Computed values

Compound, Symmetry, Case, measured, Functional, Remark, V/N [Å³ per atom]
L12 Pt3Sn, Pm-3m, at 6 GPa, Pt3Sn (Pm-3m) at ambient pressure: volume = 16.00 Å³/atom (diffraction), DFT-LDA, -, 15.3
zinc-blende GaAs, -, at 4 GPa, GaAs (F-43m) at ambient pressure: volume = 22.59 Å³/atom (diffraction), DFT (PBE), -, 22.6
wakefieldite (VYO4), -, -, volume = 13.28 Å³/atom (diffraction), DFT (PBEsol), -, 13.2
sphalerite ZnSe, -, uniaxial [001] strain of -2%, unstrained ZnSe (F-43m): volume = 22.55 Å³/atom (diffraction), WC, -, 22.2
Al2In2P3As, No. 156, -, -, DFT (PBEsol), -, 23.5
bromellite (BeO), -, at 10 GPa, BeO (P63mc) at ambient pressure: volume = 6.90 Å³/atom (diffraction), DFT-LDA, -, 6.4
CsCl-type RuSi, Pm-3m, +1.5% uniaxial strain along [110], -, DFT (PBE), -, 12.7
Sr2N, R-3m, -, -, r2SCAN meta-GGA, -, 29.8
InGaN2, P3m1, -, -, r2SCAN meta-GGA, -, 13.5
rock-salt AgCl, No. 225, -, volume = 21.33 Å³/atom (diffraction), GFN1-xTB (tight binding), -, 21.7
PtK2Br4, No. 123, -1% (001) biaxial strain, -, PET-MAD-S 1.6 (machine-learned potential), -, 33.1
Al2CoRu, No. 123, -, -, DFT (PBEsol), -, 12.3
Nb, Im-3m, +0.75% biaxial strain in the (001) plane, unstrained Nb (Im-3m): volume = 18.07 Å³/atom (diffraction), GFN1-xTB (tight binding), -, 19.2
B2 RuTi, -, -, volume = 14.42 Å³/atom (diffraction), DFT-LDA, -, 13.8
In2PSb, P-4m2, -, -, PET-OMAD-S (machine-learned potential), -, 29.7
rock-salt ZrC, -, +0.75% (001) biaxial strain, "unstrained ZrC (Fm-3m): volume = 12.98 Å³/atom (298 K, diffraction)", BLYP, -, 13.7
YAlN2, P3m1, -2% biaxial strain in the (0001) plane, -, PET-OMat-S (machine-learned potential), -, 14.2
MgTi2, No. 194, -, -, DFT (PBEsol), -, 17.8
epsilon-HfH2, No. 139, +0.8% (001) biaxial strain, unstrained HfH2 (I4/mmm): volume = 8.77 Å³/atom (diffraction), PET-MAD-S 1.6 (machine-learned potential), doubtful: it relaxed to a cell whose proportions differ from the given one's by over 8%, 8.7
AlNb2Ti, No. 123, -, -, DFT (PBE), -, 17.2
wurtzite InN, No. 186, uniaxial [0001] strain of +0.5%, unstrained InN (P63mc): volume = 15.39 Å³/atom (diffraction), PET-OMat-S (machine-learned potential), -, 16.1
anti-CdCl2-type Y2C, -, -, volume = 22.71 Å³/atom (diffraction), DFT (PBE), -, 23.0
GeSiC2, No. 115, uniaxial [001] strain of -0.5%, -, DFT (PBEsol), -, 11.1
CdO, No. 225, uniaxial [111] strain of +0.8%, unstrained CdO (Fm-3m): volume = 12.94 Å³/atom (diffraction), r2SCAN meta-GGA, -, 13.1
CuLi2Ge, No. 216, -, -, DFT-LDA, -, 12.1
ZnMg2O3, No. 139, +1.5% (001) biaxial strain, -, rigid-ion Morse (force field), -, 9.6
wurtzite CdSe, P63mc, -, volume = 28.05 Å³/atom (diffraction), r2SCAN meta-GGA, -, 28.9
β-cristobalite SiO2, No. 122, -, "SiO2 (P3221): volume = 12.56 Å³/atom (298 K, diffraction)", MACE-MPA-0 (machine-learned potential), -, 15.8
Al2BN3, I-4m2, -, -, PET-OMat-S (machine-learned potential), -, 9.0
L12 Ni3Si, -, at 3 GPa, -, r2SCAN meta-GGA, -, 10.3
GaAl3P4, No. 215, -, -, DFT (PBEsol), -, 20.4
Ta2Si, No. 140, -, -, DFT (PBEsol), -, 15.8